1. rock salt lithium chloride [Fm-3m], P = 3 GPa: revPBE+D3(BJ) theoretical band-gap energy 7.04 eV; vs observed: LiCl (Fm-3m) at ambient pressure: band gap 9.5 eV (approximate, exciton absorption not clearly separated, optical absorption)
2. intermetallic CoIr2NiAl4 [I4mm]: SevenNet-l3i5 (machine-learned potential) (remark: doubtful: it relaxed to a cell whose proportions differ from the given one's by over 8%) E_form -0.82 eV atom⁻¹
3. zinc silicon nitride [R3m], +1.5% equibiaxial strain in (10-10): r2SCAN+rVV10 V/N 10.6 Å^3/atom
4. Au5HCl4 [I4/mmm], P = 4.5 GPa: rVV10 V/N 21.1 Å^3/atom
5. titanium tantalum aluminum carbide Ti3Ta3Al2C4 [P3m1], +0.5% equibiaxial strain in (10-10): DFT-PBE V/N 13.1 Å^3/atom
6. aluminum gallium nitride Al5GaN6 [P4/mmm]: BLYP (remark: doubtful) hole effective mass mh* harmonically averaged over directions 0.612 m_0
7. Ga3In3N4As2 [Cm], +3% biaxial strain in (001), no Poisson relaxation: PET-OMat-S (machine-learned potential) energy relative to the unstrained structure 11.97 meV per atom, mean in-plane stress (negative in compression) 2.532 GPa
8. ReSeTe [P3m1]: DFT (LDA) magnetization M 0.00 μB/atom
9. Cd4Se3Te [Cm], +3.38% shear strain between [010] and [100]: vdW-DF-cx (remark: doubtful: the gap is so narrow that the bands may be inverted) average electron effective mass 0.04 m_0
10. Mo4WAs4P [Cm], +0.8% equibiaxial strain in (001): DFT (LDA) V/N 15.6 Å^3/atom
11. Ba2BiTaO6 [C2/m], -1.5% biaxial strain in the (100) plane: WC energy relative to the unstrained structure 6.625 meV per atom, mean in-plane stress (negative in compression) -4.592 GPa
12. BiSbSe3 [R3m], +1% equibiaxial strain in (0001): PBE+D3(BJ) unit-cell parameter a 4.126 Å, c-axis length 27.93 Å, density ρ 6.866 g cm⁻³, mean nearest-neighbour distance 2.874 Å, minimum first-shell distance around Bi 2.865 Å, longest Bi–neighbour distance in the first coordination sphere 3.064 Å
13. Hf3Si3N8 [R3]: PET-MAD-S 1.6 (machine-learned potential) V/N 11.6 Å^3/atom
14. barium tin oxide Ba3Sn2O7 [I4/mmm]: DFT-PBE average electron effective mass 0.34 m_0
15. intermetallic Au2AgIn [P-6m2]: DFT-r2SCAN (remark: doubtful: it includes the strain energy of another functional's geometry) E_form -0.09 eV atom⁻¹
16. Ga2In2N3As [Pm], uniaxial [100] strain of +1.5%: DFT-PBE unit-cell parameter a 5.952 Å, b 3.561 Å, c-axis length 6.281 Å, density ρ 6.063 g cm⁻³, mean nearest-neighbour distance 2.086 Å, minimum first-shell distance around N 1.961 Å
17. GeSi2 [Cm], uniaxial [010] strain of -0.8%: Tersoff (force field) energy relative to the unstrained structure 0.565 meV per atom, uniaxial tensile stress (negative in compression) -0.967 GPa
18. CuRh2Se4 [Fd-3m], -0.5% biaxial strain in the (110) plane: DFT-PBEsol density ρ 7.293 g cm⁻³, mean nearest-neighbour distance 2.399 Å, minimum first-shell distance around Rh 2.462 Å, longest Rh–neighbour distance in the first coordination sphere 2.465 Å, strain perpendicular to the (110) plane 0.673 %
19. intermetallic WMoCo6 [P-6m2], uniaxial [0001] strain of -2%: DFT-PBE average lateral strain 0.502 %
20. MoWS2Se2 [P-6m2]: SCAN theoretical direct gap Eg,dir 1.181 eV; vs observed: MoWS2Se2 (alloy, P63/mmc): optical gap 1.74 eV (nanostructure, UV-Vis absorbance)
21. Heusler Rh2CuSn [Fm-3m]: MACE-MPA-0 (machine-learned potential) (remark: without LO-TO splitting) top zone-centre optical mode 186 cm^-1
22. Ge3Si11 [Imm2], uniaxial [100] strain of +3%: optB88-vdW theoretical band-gap energy 0.27 eV
23. Ni2PAsSe6 [Cm], -3.6% equibiaxial strain in (001): rev-vdW-DF2 unit-cell parameter a 6.008 Å, b 10.40 Å, c-axis length 6.570 Å, density ρ 5.801 g cm⁻³, mean nearest-neighbour distance 2.337 Å, minimum first-shell distance around P 2.239 Å
24. potassium lanthanum ruthenium oxide KLaRu2O6 [I-42m], +1.5% equibiaxial strain in (001): DFT-PBEsol magnetization M 0.08 μB/atom
25. anatase-type stannic oxide [I4_1/amd]: revPBE+D3(BJ) average electron effective mass 0.22 m_0; vs observed: SnO2 (P42/mnm): electron mass 0.3 m_e (density-of-states)
26. face-centered cubic niobium metal: DFT-PBE V/N 18.7 Å^3/atom; vs observed: Nb (Im-3m): volume 17.98 Å³/atom (diffraction)
27. HfZrO4 [P-4m2]: HSE06@PBE theoretical band-gap energy 6.28 eV
28. RbOH [Cmcm], +4.5% shear strain between [010] and [001]: PET-MAD-S 1.6+D3(BJ) (machine-learned potential) energy relative to the unstrained structure 0.449 meV per atom, shear stress σs 0.227 GPa
29. hafnium niobium titanium carbide Hf2NbTi2C5 [Imm2], +2% equibiaxial strain in (001): DFT-r2SCAN electronic density of states near the Fermi level (within about 0.2 eV) 0.203 states/eV per atom, energy relative to the unstrained structure 16.37 meV per atom, mean in-plane stress (negative in compression) 11.26 GPa
30. AuCu3-type lanthanum tristannide: DFT-PBE Hill shear modulus 27.44 GPa, modulus of elasticity (Hill average) 70.61 GPa, c11 80.59 GPa, c12 42.43 GPa, c44 35.01 GPa, Poisson's ratio νH in the Hill approximation 0.287; vs observed: Young's modulus 64 GPa (nanoindentation), C11 70.5 GPa (295 K, inelastic neutron scattering), C12 42 GPa (295 K, inelastic neutron scattering), C44 33.5 GPa (295 K, inelastic neutron scattering)
31. intermetallic Co2Ag3Al [P2/m]: DFT-PBEsol density ρ 9.220 g cm⁻³, mean nearest-neighbour distance 2.558 Å, unit-cell parameter a 4.641 Å, b 2.741 Å, c-axis length 6.717 Å, β (conventional cell) 99.13 degrees
32. CdZnTe2 [P3m1]: GW (G0W0 from PBE) theoretical band-gap energy 1.33 eV